Calculated properties

Compound  Symmetry  Functional  Remark  Result  experiment
BaFeSi4O10  P4/ncc  DFT-r2SCAN  -  unit cell dimension a 7.527 Å; lattice parameter c 16.245 Å  a = 7.516, c = 16.077 Å (diffraction)
Ca4Al6WO16  I-43m  r2SCAN+D3  D3 may have made this false  unit cell dimension a 9.332 Å  a = 9.29 Å (diffraction)
tetragonal Tl6SI4  P4/mnc, no. 128  DFT (LDA)  -  unit cell dimension a 8.828 Å; lattice parameter c 9.366 Å  a = 9.176, c = 9.588 Å (293 K, diffraction)
hexagonal beryllium  P63/mmc, no. 194  RPBE  -  unit cell dimension a 2.282 Å; lattice parameter c 3.597 Å  a = 2.286, c = 3.584 Å (hcp, 298 K, average of several determinations, x-ray diffraction)
orthorhombic LaPt  Cmcm, no. 63  DFT-r2SCAN  -  unit cell dimension a 3.992 Å; b-axis length 11.156 Å; lattice parameter c 4.557 Å  a = 3.974, b = 11.037, c = 4.558 Å (on the paper's own axes)
monoclinic LaVI5O16  P21/c, no. 14  SCAN  -  unit cell dimension a 7.466 Å; b-axis length 18.036 Å; lattice parameter c 12.618 Å; beta 124.19 deg  -
kamiokite (Fe2Mo3O8)  -  DFT-HSE06  -  unit cell dimension a 5.743 Å; lattice parameter c 10.137 Å  a = 5.78, c = 10.061 Å (hexagonal polar, 275 K, neutron powder diffraction)
YNiAl2  Cmcm  r2SCAN+D4  -  unit cell dimension a 4.022 Å; b-axis length 10.248 Å; lattice parameter c 6.814 Å  -
cubic Pd2HfIn  Fm-3m, no. 225  HSE06+D3  -  unit cell dimension a 6.453 Å  a = 6.534 Å (polycrystal, powder X-ray diffraction)
zero-dimensional perovskite Cs4PbBr6  R-3c  optB86b-vdW  -  unit cell dimension a 13.594 Å; lattice parameter c 17.222 Å  a = 13.722, c = 17.299 Å (293 K, diffraction)
rhombohedral sodium lutetium sulfide  R-3m, no. 166  vdW-DF-cx  -  unit cell dimension a 3.864 Å; lattice parameter c 19.848 Å  a = 3.891 Å (X-ray diffraction)
1T-titanium(IV) selenide  P-3m1, no. 164  r2SCAN+D3  -  unit cell dimension a 3.536 Å; lattice parameter c 6.044 Å  a = 3.548, c = 5.998 Å (CdI2 type)
eitelite Na2Mg(CO3)2  -  vdW-DF-cx  -  unit cell dimension a 4.973 Å; lattice parameter c 16.337 Å  a = 4.942, c = 16.406 Å (eitelite)
tetragonal CsAuBr3 perovskite  -  HSE06+D3  -  unit cell dimension a 7.674 Å; lattice parameter c 11.280 Å  a = 7.787 Å (tetragonal distorted perovskite, single crystal, 298 K, single-crystal X-ray diffraction)
ZnSb2O6  P42/mnm  vdW-DF-cx  -  unit cell dimension a 4.700 Å; lattice parameter c 9.367 Å  a = 4.664, c = 9.263 Å (trirutile)
cubic Li2ZnGe  F-43m, no. 216  HSE06+D3  -  unit cell dimension a 5.951 Å  a = 6.123 Å (cubic, single crystal, 298 K, single-crystal X-ray diffraction)